At the r²SCAN level, ReOsAl3Si (Amm2, #38) shows a formation enthalpy of -0.5 eV per atom.

At the PBE barriers and bonds in kinetic Monte Carlo level, Cu/Pd(100) grown at −2% strain, 284 K and 0.001 ML s⁻¹ shows a log10 of the number of islands per cm² of 12.88 and a seed-layer fraction not covered at 1 monolayers of 0.656 %.

At the r²SCAN level, Ta2RuPdSn2 (P-4m2, #115) shows a formation enthalpy of -0.3 eV per atom.

At the r²SCAN level, the (100) surface of WMo7N12 (C2) shows a work function of 4.5 eV.

At the r²SCAN level, SnMo6S8 (P2/m, #10) shows a computed electronic band gap of 0.0 eV. Measurements on SnMo6S8 (R-3) find a band gap of 0 eV (a metal, no gap).

According to HSE06+D3, ordered ZnPSe0.5S2.5 (P21/m, #11) has a magnetic moment of 0.0 μB per atom.

According to r2SCAN+D4, ThSbCl (P4/nmm, #129) has an atomic volume of 27 Å³/atom.

At the r2SCAN+D4 level, CdCl2 (cadmium chloride) (C2/m, #12) shows a formation enthalpy of -1.4 eV per atom. Measurements on CdCl2 (R-3m) find a formation enthalpy of -391.5 kJ/mol, or -1.353 eV/atom (298 K).

At the r2SCAN+rVV10 level, zinc-blende BeSe (F-43m) shows an atomic volume of 17 Å³/atom.

At the r²SCAN level, YAl2Ge2 (P-3m1, #164) shows a computed electronic band gap of 0.0 eV.

At the r²SCAN level, GdCuSi (P-6m2) shows a magnetic moment of 2.5 μB per atom. When GdCuSi (AlB2 type, P6/mmm) is measured, the saturation moment per atom is 2.3 μB.

At the DFT code (PBEsol) level, Si: silicon with 1 Li and 1 H added, and 1 Si removed, in charge state −2, structure 27f4e6 shows a total energy change from the initial state of -0.64 eV.

At the optB86b-vdW level, Cs2GeI4 (I4/mmm, #139) shows a formation enthalpy of -1.1 eV per atom.

At the r2SCAN+rVV10 level, Ca2BiI (C2/m, #12) shows a formation enthalpy of -1.4 eV per atom.

At the LDA level, ZrAsP (Pnma) shows an atomic volume of 17 Å³/atom.

At the r²SCAN level, Th3Ge2 (P4/mbm) shows a formation enthalpy of -0.7 eV per atom.

At the r²SCAN level, YRuGe (Pnma) shows a magnetic moment of 0.0 μB per atom.

At the HSE06 level, kyawthuite (BiSbO4) (C2/c) shows a computed electronic band gap of 4.0 eV.

According to PBEsol, Rh3Ga4Ge3 (R-3m, #166) has a mass density of 8.30 g/cm³ and a D(EF) of 0.29 per eV per atom.

At the PBE level, the (110) CaAu surface (I41/amd, #141) shows a surface energy per unit area of 0.6 J/m^2.

At the r2SCAN with independent particles and HSE06's gap, at 589 nm level, MgAl2S4 (magnesium thioaluminate) (I-4, #82) (gap: HSE06, wavelength: 589, thickness: 500) shows a refractive index n at 589 nm (below the direct band gap) of 2.13 and a birefringence at 589 nm (if below the direct band gap) of 0.009.

At the HSE (33% exact exchange) defect energies in mass action level, Na-doped SnS (10^18.6 cm⁻³) grown at 400 °C with an anion share of 1 shows a base-10 logarithm of the hole concentration per cm³ of 18.82, a log10(compensating charge concentration [cm^-3]) of 12.68 and a dopant supersaturation of -0.206 eV.

At the r2SCAN+rVV10 level, Mo4CdB4 (P-4m2) shows a magnetic moment of 0.0 μB per atom.

According to harmonic phonons in HSE06 (as a correction to r2SCAN's), AgAlS2 (silver aluminum sulfide) (P3m1, #156) has a minimum Γ-point optical mode frequency with the HSE06 hybrid functional (imaginary modes negative) of 32 cm-1, a HSE06 highest zone-center phonon frequency without the non-analytical correction of 448 cm-1, a wavenumber of the softest cell-doubling phonon with the HSE06 hybrid functional (negative when imaginary) of 18 cm-1, a HSE06 most negative phonon frequency (0 if no imaginary modes) of 0 cm-1, a highest HSE06 phonon frequency of 487 cm-1 and an average phonon frequency (HSE06) of 214 cm-1.

At the Quantum ESPRESSO (PBE, equivalent core) level, the +1%-strained F–Si(O)–NH–Si–CH3 dimer configuration shows an O 1s BE shift of -1.04 eV, a Si 2p CLS (left atom) of 2.19 eV and a ΔEB(Si 2p) of the right atom of 0.92 eV.

According to optB86b-vdW, K2InO (P-3m1, #164) has an atomic volume of 23 Å³/atom.

At the PBE level, LaRh2In (Fm-3m, #225) shows an atomic volume of 20 Å³/atom.

According to r2SCAN+rVV10, the (100) B19 VPt surface (Pmma, #51) has a work function of 4.7 eV.

According to r²SCAN, K2Pb2S3 (I213, #199) has a mass density of 4.35 g/cm³ and an E_coh of 3.27 eV per atom.

According to r²SCAN, NaCu4Sb2 (R-3m) has a mass density of 6.55 g/cm³, a decomposition energy (negative if stable) of 10 meV per atom, an E_coh of 3.23 eV per atom and a D(EF) of 0.24 per eV per atom.

According to r²SCAN, Gd3Ni2 (C2/m) has a magnetic moment of 4.6 μB per atom. Experiment gives Gd3Ni2 (C2/m) a net moment of 4.2 μB/atom (at 5 K, by magnetisation, on a polycrystal).

At the r²SCAN level, δ-niobium nitride shows a mass density of 8.27 g/cm³, an E_coh of 6.72 eV per atom and a D(EF) of 0.43 per eV per atom. Measurements on it find a density of 8.4 g/cm³ (NaCl type) and a cohesive energy of 7.405 eV per atom (NaCl type).